Calculated properties

B₂AlAsSb₂ [P3m1, trigonal]; GGA-PBEsol; average volume per atom: 19.5 Å³/atom
WMoSe₃Te [P2/m, monoclinic], sheet, 1L; PBE+D3(BJ); calculated VBM–CBM gap: 1.40 eV
MgCuO₂ [Pmn2₁, orthorhombic], (100) surface, 6.6 Å thick film; GGA-PBE (remark: doubtful: it includes the strain energy of another functional's geometry); γ_surf: 1.14 J m⁻²
Si-I, (111) surface, 15.7 Å thick hydrogen-passivated film; PBE0@PBE; calculated Eg^dir: 3.050 eV [experiment: bulk Si (Fd-3m): smallest direct gap 3.4 eV (300 K)]
SnGeO₄ [Cmmm, orthorhombic], Sn(Ge)⁰ defect, supercell size: 24 atoms; optB86b-vdW; calculated maximum gap around the Fermi energy: 1.423 eV; calculated ε(lowest unoccupied) − ε(highest occupied): 1.423 eV
L12 TiPt₃, (111) surface, 6.8 Å thick film; r²SCAN; E_vac − EF: 5.23 eV [experiment: work function 5.02 eV (single crystal, (111) face, ultraviolet photoelectron spectroscopy)]
O'3-NaNiO₂ [C2/m, monoclinic], (100) surface, 5.0 Å thick film; GGA-PBEsol; magnetic moment per atom: 0.25 μB per atom
Ca2ZrRuO6 [I4/m]; WC (remark: doubtful: it includes the strain energy of another functional's geometry); ΔHf: -2.72 eV/atom